First-principles data

With HSE06, we obtain for A-La₂O₃ a bulk modulus in HSE06 of 123 GPa, a shear modulus in HSE06 of 42 GPa and a Young's modulus in HSE06 of 112 GPa. In the lab, it shows a bulk modulus of 113 GPa (powder, high-pressure equation of state).
Calculations on a tetragonal Nb₅Ge₃(1 1 0) slab with RPBE yield an adsorption energy of H by RPBE of -0.81 eV.
Calculations on the (001) surface of Ta5Ni6Sn6 (Cm) with r²SCAN yield an adsorption energy of Cl by r2SCAN of -2.94 eV, an adsorption energy of OH by r2SCAN of -2.53 eV and an adsorption energy of Cl less that of OH by r2SCAN of -0.41 eV.
With r²SCAN, we obtain for Li₂WN₂ (P6₃/mmc, #194) a density of 8.62 g/cm³ and a cohesive energy of 4.95 eV/atom.
Calculations on magnesium-doped AlN with a dopant concentration of 10^19 cm⁻³, grown at 700 °C and anion share 1 with VASP (PBEsol) yield an acceptor level of 0.253 eV.
Calculations on Ga₂AlAsSe₃ (Cm, #8) with HSE06 yield a theoretical band gap of 1.38 eV.
Calculations on a CaScGa(0 0 1) slab (I4/mmm, #139) with GGA-PBE yield a work function of 1.97 eV.
With r²SCAN, we obtain for NiPdO₄ (P2/c, #13) a net magnetic moment of 0.00 μB per atom.